First-principles data

Compound	Symmetry	Case	measured	Functional	Result
antifluorite Na2Se	-	-	volume = 26.31 Å³/atom (diffraction)	rSCAN	volume 26.0 Å³/atom
Sc2GaN3	I4/mmm, no. 139	-	-	r²SCAN	hole mass (harmonic mean over directions) 0.368 m_e
Al3AsSb2	P3m1, no. 156	under uniaxial strain of +1.5% in the [0001] direction	-	GGA-PBEsol	volume 27.4 Å³/atom
ScGaPAs	P3m1, no. 156	-	-	GGA-PBEsol	energy of formation -0.56 eV/atom
Ta2RhAl5	P4/mmm	on the lattice of W2RhAl5	-	GGA-PBEsol	density of states within about 0.2 eV of the Fermi level 0.526 states/eV per atom
RbScS2	R-3m, no. 166	-	-	optB88-vdW	theoretical band gap 1.70 eV
Ta2VN3	P-62m, no. 189	-	-	r²SCAN	phonon-limited resistivity at 300 K 21.0 μΩ cm
MAX-phase Ti2AlN	-	-	a = 2.98, c = 13.61 Å (MAX phase), density = 4.31 g/cm³ (hexagonal H phase, 298 K, calculated from lattice parameters)	GGA-PBEsol	lattice constant a 2.965 Å; lattice constant c 13.53 Å; density 4.409 g/cm³; mean distance to the nearest neighbour 2.250 Å; shortest distance from Ti to its first shell of neighbours 2.062 Å; longest distance from Ti to its first shell of neighbours 2.062 Å
zinc-blende ZnSe	-	-2.4% [001] uniaxial strain, lateral dimensions fixed	-	rev-vdW-DF2	energy relative to the unstrained cell 3.412 meV/atom; uniaxial stress, positive in tension -1.969 GPa
NbMoCSi	P3m1, no. 156	in the unit cell of WMoCSi	-	r²SCAN	density of states within about 0.2 eV of the Fermi level 0.667 states/eV per atom; mean Fermi velocity 2.751 10⁵ m/s; Drude plasma energy (mean over directions) 3.640 eV; Drude plasma energy (in the basal plane) 3.543 eV; Drude plasma energy (along c) 3.828 eV; resistivity times mean free path, ρλ (mean over directions) 11.56 10⁻¹⁶ Ω m²
antiperovskite La3AlN	Pm-3m	-	-	MACE-MPA-0 (machine-learned potential)	shear modulus (Hill average) 34.65 GPa; Young's modulus (Hill average) 88.14 GPa; elastic constant C11 113.5 GPa; elastic constant C12 39.79 GPa; elastic constant C44 33.26 GPa; Poisson's ratio (Hill average) 0.272
Ag2PtCl6	Fm-3m, no. 225	-	-	r²SCAN	volume 23.0 Å³/atom